First-principles data

1. ZrTi3Te4P2, atomically thin sheet: PW91 density of states within about 0.2 eV of the Fermi energy 0.431 states/eV per atom
2. hexagonal LaNi2Si3 (space group P6/mmm): DFT-PBEsol enthalpy of formation -0.69 eV per atom
3. cubic RhZr (space group Pm-3m), at the lattice parameters of CuZr: r2SCAN+rVV10 density of states within about 0.2 eV of the Fermi energy 0.894 states/eV per atom, average electron speed at the Fermi level 5.817 10⁵ m/s
4. trigonal Ge5Si (space group P3m1), 0.5 GPa: DFT-PBEsol a-axis lattice constant 3.982 Å, lattice constant c 9.739 Å, mass per unit volume 4.858 g cm⁻³, mean nearest-neighbor separation 2.426 Å, shortest Si–neighbor distance in the first coordination shell 2.400 Å, largest Si–ligand distance in the first coordination shell 2.425 Å
5. tetragonal PbSnSSe (space group P4/mmm): DFT-r2SCAN mass per unit volume 6.688 g cm⁻³, mean nearest-neighbor separation 2.997 Å, a-axis lattice constant 4.254 Å, lattice constant c 5.994 Å, mean bond length between the Sn site and its 6 nearest neighbours 3.004 Å
6. orthorhombic Pt2NiAg2Cu7 (space group Pmm2): MACE-MPA-0 (machine-learned potential) average volume per atom 13.6 Å^3/atom
7. monoclinic ZrMo5N6 (space group C2/m), (010) in-plane biaxial strain of +3%: PET-OMAD-S (machine-learned potential) ΔE vs. the undeformed cell 34.33 meV atom⁻¹, direction-averaged in-plane stress σip (positive for tension) 17.86 GPa
8. orthorhombic ZrSiGe (space group F222): DFT-PBEsol density of states within about 0.2 eV of the Fermi energy 0.335 states/eV per atom
9. rhombohedral Na2ClI (space group R-3m): DFT (LDA) enthalpy of formation -1.73 eV per atom
10. rhombohedral CaGa2 (space group R-3m): DFT-PBEsol enthalpy of formation -0.35 eV per atom [measured: CaGa2 (P63/mmc): formation enthalpy = -116 kJ/mol, or -0.402 eV per atom (give or take 0.05, at 298 K, by liquid-gallium solution calorimetry)]
11. rhombohedral NiO2 (space group R-3m), (0001) in-plane biaxial strain of +1.2%: PBE+D3(BJ) a-axis lattice constant 2.848 Å, lattice constant c 14.22 Å, mass per unit volume 4.521 g cm⁻³, mean nearest-neighbor separation 1.890 Å, shortest O–neighbor distance in the first coordination shell 1.890 Å, largest O–ligand distance in the first coordination shell 1.890 Å
12. monoclinic ZrSi5C2Ge4 (space group Cm): DFT-r2SCAN (remark: doubtful) density of states within about 0.4 eV of the Fermi energy 0.068 states/eV per atom
13. cubic SrSnO3, 2.5 GPa: DFT-r2SCAN a-axis lattice constant 4.047 Å, mass per unit volume 6.370 g cm⁻³, mean nearest-neighbor separation 2.191 Å, shortest Sr–neighbor distance in the first coordination shell 2.862 Å, largest Sr–ligand distance in the first coordination shell 2.862 Å, volume change -1.436 % [measured: SrSnO3 (orthorhombic, Pnma) at ambient pressure: density = 6.56 g/cm³ (powder, X-ray density)]
14. monoclinic Pb4SnS2Te3 (space group C2/m), (001) in-plane biaxial strain of +0.5%: DFT (LDA) average volume per atom 29.6 Å^3/atom
15. orthorhombic MgZnO2 (space group Pmc21): DFT (LDA) computed bandgap 2.20 eV [measured: MgZnO2 (alloy, P63mc): band gap = 4.5 eV (film)]
16. orthorhombic FeMoAs2 (space group Pmn21), (100) in-plane biaxial strain of -4.5%: DFT-r2SCAN net spin moment 0.55 μB per atom